Simulation summary

Calculations on tetragonal CsLuScCAs (space group P4mm) (2 + 2 superlattice) with GGA-PBEsol yield an energy of formation of -0.4 eV per atom.
Calculations on CuAu-ordered In0.5Ga0.5Sb (space group P-4m2) with revPBE+D3(BJ) (remark: doubtful: it includes the strain energy of another functional's geometry) yield an energy of formation of 0.0 eV per atom.
With GGA-PBE, we obtain for cubic perovskite lanthanum titanium trioxide (remark: doubtful: it includes the strain energy of another functional's geometry) an energy of formation of -3.2 eV per atom.
Calculations on Cs2V2I3Br3 (space group P-6m2) (1 + 1 superlattice) with r2SCAN+rVV10 (remark: doubtful: it includes the strain energy of another functional's geometry) yield an energy of formation of -1.6 eV per atom.
Calculations on trigonal In2AlBN4 (space group P3m1) (1 + 1 superlattice) with PW91 yield an energy of formation of -0.3 eV per atom.
With GGA-PBEsol, we obtain for CoNiSi2 (space group Pmm2) an energy of formation of -0.6 eV per atom.
Calculations on monoclinic Pb2HfTiN4 (space group Cm) (1 + 1 superlattice) with GGA-PBE (remark: doubtful: it includes the strain energy of another functional's geometry) yield an energy of formation of -0.8 eV per atom.
Calculations on monoclinic Ta2HfNbV2C4 (space group Pc) (2 + 2 superlattice) with AM05 (remark: doubtful: it includes the strain energy of another functional's geometry) yield an energy of formation of -0.6 eV per atom.
With SCAN, we obtain for MnP-type rhodium monosilicide (remark: doubtful: it includes the strain energy of another functional's geometry) an energy of formation of -0.9 eV per atom. In experiments on RhSi (P213), the formation enthalpy is -0.63312 eV/atom.
Calculations on orthorhombic iron diantimonide (space group Pnnm) with GGA-PBE yield an energy of formation of 0.0 eV per atom. Measurements on it find a formation enthalpy of -0.0522 eV/atom (298 K).
With MACE-MPA-0 (machine-learned potential), we obtain for trigonal gadolinium scandium oxide (space group P-3m1) (4 + 4 superlattice) an energy of formation of -3.5 eV per atom.
With SevenNet-0 (machine-learned potential), we obtain for tetragonal yttrium orthotantalate (space group I-4m2) an energy of formation of -3.2 eV per atom. In experiments on YTaO4 (M' monoclinic, P2/c), the formation enthalpy is -2067 kJ/mol (powder, 298 K, oxide melt solution calorimetry with literature oxide enthalpies).
With PET-MAD-S 1.6 (machine-learned potential), we obtain for tetragonal ordered Si0.5Ge0.5C3 (space group P-4m2) (2 + 2 superlattice) an energy of formation of 0.6 eV per atom.
With PET-OMat-S (machine-learned potential), we obtain for Cs2Ta2Se3S3 (space group P3m1) (2 + 2 superlattice) an energy of formation of -1.1 eV per atom.
With r²SCAN, we obtain for monoclinic SnGeSeS (space group Cm) (2 + 2 superlattice) (remark: doubtful: it includes the strain energy of another functional's geometry) an energy of formation of -0.3 eV per atom.
With SevenNet-0 (machine-learned potential), we obtain for MgZnO2 (space group P-6m2) an energy of formation of -2.0 eV per atom.
Calculations on hexagonal HfWN2 (space group P-6m2) with MACE-MPA-0 (machine-learned potential) yield an energy of formation of -0.8 eV per atom.
Calculations on monoclinic tantalum diantimonide (space group C2/m) with PET-OMAD-S (machine-learned potential) yield an energy of formation of -0.2 eV per atom.
Calculations on trigonal HfZrTi2Nb2N6 (space group P3m1) (2 + 2 superlattice) with PET-OMAD-S (machine-learned potential) yield an energy of formation of -1.7 eV per atom.
With r²SCAN, we obtain for rhombohedral AlInGa2SbAs3 (space group R3m) (1 + 1 superlattice) an energy of formation of -0.4 eV per atom.
Calculations on orthorhombic TaNbW2C2N2 (space group Pmm2) (1 + 1 superlattice) with SCAN (remark: doubtful: it includes the strain energy of another functional's geometry) yield an energy of formation of -0.7 eV per atom.
Calculations on trigonal NaLiTi4O6 (space group P-3m1) (2 + 2 superlattice) with SevenNet-l3i5 (machine-learned potential) yield an energy of formation of -2.5 eV per atom.
With GGA-PBE, we obtain for tetragonal NiPtFe2 (space group P4/mmm) (3 + 3 superlattice) (remark: doubtful) an energy of formation of -0.1 eV per atom.
With GGA-PBE, we obtain for YScAlInN4 (space group Pm) (2 + 2 superlattice) an energy of formation of -1.0 eV per atom.
With DFT-LDA, we obtain for hexagonal HfTaNb2C4 (space group P-6m2) (1 + 1 superlattice) (remark: doubtful: it includes the strain energy of another functional's geometry) an energy of formation of -0.5 eV per atom.
Calculations on tetragonal Al2AsPS4Se4 (space group P-4) (2 + 2 superlattice) with PET-MAD-S 1.6+D3(BJ) (machine-learned potential) yield an energy of formation of -0.6 eV per atom.
Calculations on monoclinic Hf2CN (space group C2/m) with GGA-PBEsol (remark: doubtful: it includes the strain energy of another functional's geometry) yield an energy of formation of -1.6 eV per atom.
With DFT-LDA, we obtain for orthorhombic Fe2NiB3 (space group Cmcm) (remark: doubtful: it includes the strain energy of another functional's geometry) an energy of formation of -0.4 eV per atom.
With SCAN, we obtain for ZrSnS4 (space group Cmmm) (remark: doubtful: it includes the strain energy of another functional's geometry) an energy of formation of -1.0 eV per atom.
Calculations on chalcopyrite silver aluminium diselenide with r²SCAN (remark: doubtful: it includes the strain energy of another functional's geometry) yield an energy of formation of -0.7 eV per atom.
Calculations on rhombohedral B2NP (space group R3m) with GGA-PBE yield an energy of formation of -0.3 eV per atom.
With GGA-PBE, we obtain for trigonal LaLuY2O6 (space group P3m1) (2 + 2 superlattice) an energy of formation of -3.5 eV per atom.